When Mg2SSe in P3m1 is calculated with HSE06@PBE, the calculated smallest direct gap is 3.576 eV. When orthorhombic Hf2CaSnO6 in Pmm2 (6 GPa) is calculated with GGA-PBEsol, the calculated smallest direct gap is 2.906 eV. We ran HSE06@PBE on trigonal Sn3BrI5 in P3m1 (fixed Ge3BrI5 cell) and found that its calculated smallest direct gap is 1.861 eV. When a sheet of InS (+4.5% uniaxial strain along a shortest lattice vector, other dimensions held) is calculated with HSE06@PBE, the calculated smallest direct gap is 2.399 eV. We ran PBE0@PBE on gallium mononitride (GaN) (-1.5% equibiaxial strain in (0001)) and found that its calculated smallest direct gap is 3.677 eV. In experiments on unstrained GaN (wurtzite, P63mc), the band gap is 3.39 eV (298 K). We ran GW (G0W0 from PBEsol) on Li3N in P6/mmm (-1% biaxial strain in the (0001) plane) and found that its calculated smallest direct gap is 2.109 eV. We ran r²SCAN on zinc telluride (ZnTe) and found that its calculated smallest direct gap is 1.789 eV. In experiments on ZnTe (F-43m), the band gap is 2.39 eV (2 K). We ran HSE06@PBE on monoclinic GeSi2N4 in Pm and found that its calculated smallest direct gap is 5.374 eV. When ScTlSeTe in R3m (on the lattice of ErTlSeTe) is calculated with GGA-PBE, the calculated smallest direct gap is 0.785 eV. We ran optB88-vdW on monoclinic Ge3SiO8 in C2/m and found that its calculated smallest direct gap is 2.198 eV. When trigonal SnSi5C6 in P3m1 (-0.8% equibiaxial strain in (0001)) is calculated with HSE06@PBE, the calculated smallest direct gap is 3.376 eV. We ran HSE06@PBE on NaF in P63/mmc and found that its calculated smallest direct gap is 7.771 eV. Measurements on NaF (NaCl structure, Fm-3m) find a band gap of 11.6 eV. When orthorhombic ZrHfSi2O8 in C222 (fixed HfZrTi2O8 cell) is calculated with GGA-PBE, the calculated smallest direct gap is 3.406 eV. When monoclinic ZnSnO2 in C2/m is calculated with HSE, the calculated smallest direct gap is 2.037 eV. When orthorhombic InScYN3 in Imm2 (shear strain of +5.4% between the [001] and [100] directions) is calculated with GGA-PBEsol, the calculated smallest direct gap is 1.513 eV. When trigonal Sc2Ge2Te5 in P-3m1 (-3.6% [0001] uniaxial strain) is calculated with LDA, the calculated smallest direct gap is 0.615 eV. When In4AsP3 in P-43m is calculated with GW (G0W0 from PBE), the calculated smallest direct gap is 0.576 eV. We ran GGA-PBE on monoclinic ZnCdMg2O4 in Pm (-0.8% equibiaxial strain in (001)) and found that its calculated smallest direct gap is 1.209 eV. We ran PBEsol+D3 on cubic perovskite BiAlO3 in Pm-3m and found that its calculated smallest direct gap is 1.899 eV. When trigonal Mg3CdS2Se2 in P3m1 is calculated with HSE06@PBE, the calculated smallest direct gap is 2.639 eV. We ran GGA-PBEsol on tetragonal Al3PAs2 in I-4m2 (+1.2% [001] uniaxial strain) and found that its calculated smallest direct gap is 1.760 eV. When 1T-HfSe2 in P-3m1 is calculated with GW (G0W0 from PBE), the calculated smallest direct gap is 2.092 eV. In the lab, it shows a smallest direct gap of 2.02 eV (1T, reflectivity). When trigonal GeSi3 in P3m1 (4 GPa) is calculated with GFN1-xTB (tight binding) (remark: doubtful: the gap is so narrow that the bands may be crossed or inverted), the calculated smallest direct gap is 0.766 eV. We ran HSE on wurtzite SiGe in P63mc and found that its calculated smallest direct gap is 1.192 eV. We ran GW (G0W0 from PBEsol) on hexagonal magnesium monosulfide (MgS) in P63mc (-2.25% equibiaxial strain in (11-20)) and found that its calculated smallest direct gap is 4.979 eV. We ran GW (G0W0 from PBEsol) on monoclinic GeSiN2O in Cm (biaxially strained by -3.6% in the (001) plane, cell otherwise fixed) and found that its calculated smallest direct gap is 6.908 eV. We ran GGA-PBEsol on Zn2As2O7 in C2/m (-2% biaxial strain in the (010) plane) and found that its calculated smallest direct gap is 2.307 eV. When a sheet of GeSe is calculated with r²SCAN+rVV10, the calculated smallest direct gap is 1.049 eV. When a sheet of BiSbSTe2 (-1% biaxial strain in its plane) is calculated with HSE, the calculated smallest direct gap is 1.528 eV. When InAlPAs in Pmm2 is calculated with GGA-PBEsol, the calculated smallest direct gap is 1.044 eV. When diamond-cubic Ge in Fd-3m is calculated with PBE0, the calculated smallest direct gap is 0.711 eV. When rock-salt calcium monosulfide in Fm-3m is calculated with GW (G0W0 from PBE), the calculated smallest direct gap is 5.062 eV. Measurements on it find a smallest direct gap of 5.34 eV (NaCl structure, 2 K, at X).